DFT results

When AlB2P2As [I-4m2] (+1.5% uniaxial strain along [001]) is calculated with DFT (PBEsol), the lattice constant a is 3.426 Å, the lattice constant c is 15.43 Å, the density is 3.401 g/cm³, the mean distance to the nearest neighbour is 2.086 Å, the shortest distance from As to its first shell of neighbours is 2.101 Å and the longest distance from As to its first shell of neighbours is 2.101 Å.
When Pt [Fm3̄m] is calculated with DFT (PBEsol), the lattice constant a is 3.916 Å, the density is 21.57 g/cm³, the mean distance to the nearest neighbour is 2.769 Å and the mean distance from Pt to its 12 nearest neighbours is 2.769 Å. When it is measured, a = 3.923 Å (face-centered cubic) and the density is 21.45 g/cm³ (pure).
When YB2C2 [P4/mbm] is calculated with DFT (PBEsol), the lattice constant a is 5.330 Å, the lattice constant c is 3.509 Å, the density is 4.482 g/cm³ and the mean distance to the nearest neighbour is 1.746 Å. Measurements on it find a = 5.351, c = 3.561 Å (powder X-ray diffraction).
When CdO [Fm3̄m] is calculated with DFT (PBEsol), the lattice constant a is 4.690 Å, the density is 8.267 g/cm³, the mean distance to the nearest neighbour is 2.345 Å, the shortest distance from Cd to its first shell of neighbours is 2.345 Å and the longest distance from Cd to its first shell of neighbours is 2.345 Å. In the lab, CdO (Fm-3m) shows a = 4.689 Å (298 K) and a density of 8 g/cm³.
We ran DFT (PBEsol) on hexagonal Li3P [P63/mmc] (+1.5% biaxial strain in the (11-20) plane) and found that its lattice constant a is 4.245 Å, its lattice constant c is 7.621 Å, its density is 1.460 g/cm³, its mean distance to the nearest neighbour is 2.480 Å, its shortest distance from P to its first shell of neighbours is 2.432 Å and its longest distance from P to its first shell of neighbours is 2.787 Å. In the lab, unstrained Li3P (Na3As type, P63/mmc) shows a = 4.26, c = 7.58 Å. In the lab, unstrained Li3P (hexagonal, P63/mmc) shows a density of 1.44 g/cm³ (calculated from X-ray cell).
When B2 MgAg [Pm3̄m] is calculated with DFT (PBEsol), the lattice constant a is 3.282 Å, the density is 6.207 g/cm³, the mean distance to the nearest neighbour is 2.843 Å and the mean distance from Ag to its 8 nearest neighbours is 2.843 Å. Experiment gives it a = 3.28 Å (diffraction) and a density of 6.089 g/cm³ (beta', single crystal, 150 K).
When WC-type NbN [P-6m2] is calculated with DFT (PBEsol), the lattice constant a is 2.935 Å, the lattice constant c is 2.857 Å, the density is 8.331 g/cm³ and the mean distance to the nearest neighbour is 2.216 Å. Measurements on NbN (P-6m2) find a = 2.95, c = 2.772 Å (WC type, N-deficient, NbN0.80-NbN0.90). Measurements on NbN (δ, cubic, B1 (rock-salt), Fm-3m) find a density of 8.47 g/cm³ (calculated from X-ray lattice constants).
We ran DFT (PBEsol) on Al₃PAs₂ [P3m1] and found that its lattice constant a is 3.970 Å, its lattice constant c is 9.725 Å, its density is 3.275 g/cm³, its mean distance to the nearest neighbour is 2.414 Å, its shortest distance from Al to its first shell of neighbours is 2.374 Å and its longest distance from Al to its first shell of neighbours is 2.460 Å.
When GaBNP [P3m1] (-3% equibiaxial strain in (0001)) is calculated with DFT (PBEsol), the lattice constant a is 3.084 Å, the lattice constant c is 5.391 Å, the density is 4.694 g/cm³, the mean distance to the nearest neighbour is 1.749 Å, the shortest distance from P to its first shell of neighbours is 1.932 Å and the longest distance from P to its first shell of neighbours is 1.932 Å.
We ran DFT (r2SCAN) on InI [Cmcm] and found that its lattice constant a is 4.878 Å, its lattice constant b is 12.87 Å, its lattice constant c is 4.812 Å, its density is 5.314 g/cm³ and its mean distance to the nearest neighbour is 3.222 Å. Measurements on it find a = 4.75, b = 12.76, c = 4.91 Å (diffraction, on the paper's own axes) and a density of 5310 kg/m³.
When Cd₃SnTe₄ [P4/mmm] is calculated with DFT (PBEsol), the lattice constant a is 4.304 Å, the lattice constant c is 12.06 Å, the density is 7.182 g/cm³ and the mean distance to the nearest neighbour is 2.991 Å.
We ran DFT (PBEsol) on rock-salt SnSe [Fm3̄m] and found that its lattice constant a is 5.943 Å, its density is 6.257 g/cm³ and its mean distance to the nearest neighbour is 2.971 Å. In experiments on it, a = 6.023 Å (NaCl type). In experiments on SnSe (orthorhombic, Pnma), the density is 6.179 g/cm³ (300 K).